Crystal & Space group & System & Method & Remark & Result & experiment \\
\hline
Al5 Au3 & Pmmm & - & MACE-MPA-0 (machine-learned potential) & - & formation energy -0.20 eV per atom & - \\
Pd4AuCuSn4 & Pm & +2.4% uniaxial strain along [010] & PET-OMat-S (machine-learned potential) & - & volume 19.7 Å³ per atom & - \\
NaOsBr6 & R-3m & at 1 GPa & PBEsol & - & net magnetic moment 0.34 μB per atom & - \\
C6H8B2O4 & P-1 & +1.2% biaxial strain in the (010) plane & LDA & - & mean electron effective mass 1.65 electron masses & - \\
Ga1 Mn2 Ru1 & P4/mmm & in the unit cell of Mn2FeGa & MS2 & - & density of states within about 0.2 eV of the Fermi level 0.697 states/eV per atom; mean Fermi velocity 3.142 10⁵ m/s; spin polarisation near the Fermi level 15.57 %; largest spin moment on one atom 2.287 μB & - \\
RuPtAl2 & P4/mmm & - & PBEsol & doubtful: two programs disagree under PBEsol & extinction coefficient at 193 nm 1.673 & - \\
AgSbS16F6 & C2/c & at 0.5 GPa & r2SCAN+D3(BJ) & - & hole mass (harmonic mean over directions) 4.345 m_e & - \\
CsGeN & P4/nmm & - & WC & doubtful: the cells may differ in a second way, such as a distortion that only some of them made, so their differences needn't come from the stated change & mean electron effective mass 1.59 electron masses & - \\
Ir1 Ta4 Zn3 & Pmmm & in the unit cell of Hf4IrZn3 & optB88-vdW & - & calculated band gap 0.00 eV & - \\
elpasolite Cs2KGaF6 & - & - & HSE06+BSE & - & binding energy of the lowest direct exciton 1.824 eV; energy of the lowest bright exciton 7.321 eV; refractive index at 589 nm with excitons 1.563 & - \\
Al1 As2 Ga3 P2 & Fmm2 & biaxial ε∥ = +1.5%, (100) plane & GFN1-xTB (tight binding) & - & volume 23.2 Å³ per atom & - \\
Mg2 N4 Sn1 Zr1 & P2/m & - & PBEsol & - & calculated smallest direct gap 1.577 eV & - \\
Ag1 C4 Cu1 N6 & Amm2 & biaxial ε∥ = -1%, (001) plane & r2SCAN & - & longest distance from Ag to its first shell of neighbours 2.043 Å & - \\
lithium disulfide (LiS) & P63/mmc & (0001) biaxial strain, ε∥ = +4.5%, ε⊥ = 0 & MS-PBEl & - & calculated smallest direct gap 1.973 eV & - \\
rhombohedral Bi2Te3 & R-3m & +2.4% uniaxial strain along [0001], other dimensions held & HISS & - & calculated band gap 1.13 eV & unstrained Bi2Te3 (rhombohedral tetradymite, R-3m): band gap 0.15 eV (spectroscopy) \\
argon (Ar) & Fm-3m & external pressure of 2 GPa & HSE06+BSE & - & binding energy of the lowest direct exciton 1.798 eV; energy of the lowest bright exciton 8.803 eV; refractive index at 589 nm with excitons 1.508 & Ar (Fm-3m) at ambient pressure: exciton binding 2.06 eV (by optical transmission); Ar (solid, Fm-3m) at ambient pressure: refractive index 1.29 (at 488 nm, 60 K) \\
Cu2GeSe3 & Cc & - & PET-OMAD-S (machine-learned potential) & - & formation energy -0.23 eV per atom & formation enthalpy -173.9 kJ/mol (powder, 298 K, EMF with a solid Cu+ electrolyte) \\
lithium aluminum selenide (LiAlSe2) & I-42d & -2.4% strain along [100], no Poisson relaxation & TASK & - & calculated band gap 4.61 eV & unstrained LiAlSe2 (Pna21): band gap 3.6 eV (powder, optical band gap) \\
Ba1 In1 O3 & Pm-3m & - & r2SCAN & - & volume 15.1 Å³ per atom & - \\
Ba1 Ca1 O2 & P4/mmm & - & OFR2 & - & formation energy -2.66 eV per atom & - \\
Cu2 Mg1 Se4 Si1 & I-42m & - & PBEsol & - & lattice constant a 5.675 Å; lattice constant c 10.78 Å; density 4.741 g/cm³; mean distance to the nearest neighbour 2.365 Å & Cu2 Mg1 Se4 Si1 (orthorhombic, Pmn21): density 4.676 g/cm³ (single crystal, calculated from X-ray cell) \\
Sc2In2GaN5 & R-3m & - & optB88-vdW & doubtful & hole mass (harmonic mean over directions) 0.653 m_e & - \\
Mn1 Sn6 & Cmcm & external pressure of 4 GPa & r2SCAN & - & lattice constant a 8.859 Å; lattice constant b 6.600 Å; lattice constant c 11.41 Å; density 7.637 g/cm³; mean distance to the nearest neighbour 2.852 Å; shortest distance from Mn to its first shell of neighbours 2.769 Å & - \\
Al1 Mo1 Nb2 & Fm-3m & - & r2SCAN & - & volume 16.8 Å³ per atom & - \\